At the GFN1-xTB (tight binding) level, rock-salt CTi (space group Fm-3m, #225) (at 6 GPa) shows a volume of 9.6 Å³ per atom. In experiments on CTi (Fm-3m) at ambient pressure, the volume is 10.13 Å³/atom (diffraction). At the r2SCAN meta-GGA level, O2Ti-II (space group Pbcn, #60) shows a volume of 10.3 Å³ per atom. When O2Ti (P42/mnm) is measured, the volume is 10.38 Å³/atom (diffraction).